DFT results

Calculations on the (100) surface of BaPdCuSb2 (P4/nmm) (7.0 Å film) with TM yield a DOS near EF (about ±0.2 eV) of 0.744 states/eV per atom. Calculations on BaCu2Te2 (Pnma) with GGA-PBEsol yield a unit-cell parameter a of 9.944 Å, a lattice parameter b of 4.395 Å, a lattice parameter c of 11.34 Å, a calculated density of 6.964 g/cc, an average nearest-neighbor distance of 2.751 Å and a mean bond length at the Te site for 4-fold coordination of 2.636 Å. In the lab, BaCu2Te2 (Pnma) shows a = 10.124, b = 4.458, c = 11.464 Å (powder X-ray diffraction, on the paper's own axes). With GGA-PBEsol, we obtain for a Mg-on-In substitution (MgIn) in Yb2Pd2In (P4/mbm) (on 1 of 6 sublattice sites) (remark: doubtful) a DOS near EF (about ±0.4 eV) of 0.362 states/eV per atom. Calculations on a Te-on-P substitution (TeP) in In4N2PAs (P3m1) (on 1 of 4 sublattice sites) with HSE yield a DOS near EF (about ±0.4 eV) of 0.060 states/eV per atom. With r²SCAN, we obtain for a (110) slab of MgSc5Pt4 (P4/mmm) (9.4 Å thick film) an average nearest-neighbor distance of 2.740 Å, a vertical distance between the film's topmost and bottommost nuclei of 7.382 Å and a separation of the closest pair of atoms of 2.631 Å. Calculations on a Ba-on-K substitution (BaK) in K2ScRuO6 (Fm-3m) (on 1 of 8 sublattice sites) with HSE yield a DOS near EF (about ±0.4 eV) of 0.379 states/eV per atom. Calculations on a Cd-on-Sc substitution (CdSc) in ScTe (P6_3/mmc) (on 1 of 16 sublattice sites) with HSE yield a ΔE_sub of 2.15 eV. With r2SCAN+D3(BJ), we obtain for a neutral Te-on-S antisite defect (TeS) (site 2 of 2) in Hf3S2SeTe3 (Cm) (27-atom supercell) a DOS near EF (about ±0.4 eV) of 0.140 states/eV per atom. Calculations on the (100) surface of Pt2Ni2Cu5Al (C2) (6.3 Å film) with HISS (remark: doubtful: it includes the strain energy of another functional's geometry) yield a surface formation energy of 1.58 J m⁻². Calculations on SrMo17C18 (R3m) with r²SCAN yield a DOS near EF (about ±0.4 eV) of 0.376 states/eV per atom. With PBEsol+U, we obtain for Dy2Pd2Cd (P4/mbm) a V/N of 21.2 Å3/atom. With GGA-PBEsol, we obtain for a neutral La-site vacancy (VLa) (site 2 of 2) in La2ScZrAs4 (P2/m) (32-atom supercell) a DOS near EF (about ±0.4 eV) of 0.249 states/eV per atom.